Computed values

Compound & Space group & System & Theory & Remark & Result & experiment \\
\hline
Ti2AlN & P63/mmc & - & RPBE & - & electronic DOS in a window of about ±0.4 eV centered on the Fermi energy 0.445 states/eV per atom & - \\
orthorhombic Ni2GeSi(100) surface & No. 31 & 5.1 Å thick layer & DFT-PBEsol & - & avg. NN distance r_NN 2.271 Å; height difference between the highest and lowest nuclei in the film 3.356 Å; minimum interatomic distance 2.232 Å & - \\
rutile GeO2 & - & neutral O vacancy defect (Vac(O)), -2% biaxial (001) strain, 24-atom supercell, Ge-rich conditions & DFT-PBE & - & formation energy 2.0 eV & - \\
diamond-cubic Ge & Fd-3m & - & DFT-PBEsol & - & polycrystalline P-wave velocity 5.018 km s⁻¹; transverse acoustic velocity v_T in polycrystalline form 3.013 km s⁻¹; θ_D from elastic constants 348.9 K & longitudinal speed of sound 5.41 km/s, transverse speed of sound 3.1 km/s (293 K), Debye temperature 374 K (diamond, 300 K) \\
hexagonal TaNbCo6 & No. 187 & - & DFT-PBEsol & - & electronic DOS in a window of about ±0.4 eV centered on the Fermi energy 1.080 states/eV per atom & - \\
rhombohedral Zn2PBr & No. 160 & isolated sheet, 1-layer slab & PBE+D3(BJ) & doubtful & ionization energy 4.1 eV & - \\
TaMoSSe3 & P3m1 & - & r2SCAN+D3(BJ) & - & ΔH_f -0.9 eV per atom & - \\
cubic BaSnO3 & No. 221 & - & DFT (LDA) & - & polycrystalline P-wave velocity 6.481 km s⁻¹; transverse acoustic velocity v_T in polycrystalline form 3.780 km s⁻¹; θ_D from elastic constants 519.9 K & longitudinal speed of sound 6373 m/s (cubic, ceramic, about 95% dense, ultrasonic pulse-echo), transverse speed of sound 3.81 km/s (at 95% of the theoretical density, at room temperature, by ultrasonic pulse-echo, on a sintered polycrystal), Debye temperature 497 K (cubic, single crystal, calorimetric, undoped, flux-grown, specific heat) \\
monoclinic HfPt2Se6 & No. 12 & isolated sheet, 1-layer slab & HSE06@PBE & - & calculated electronic band gap 1.2 eV & - \\
La4N2Se3 & Pnnm & (100) surface, 14.4 Å film & DFT-PBEsol & - & E_vac − E_CBM 2.7 eV & - \\
orthorhombic Bi2O2IBr & No. 31 & - & DFT (LDA) & doubtful: it includes the strain energy of another functional's geometry & ΔE_mix vs. Pnma BiOBr and Pnma BiOI 12.40 meV atom⁻¹ & - \\
BiSbSe3 & Pnma & (100) surface, 11.6 Å film & HSE06@PBE & - & ionization energy 5.5 eV & - \\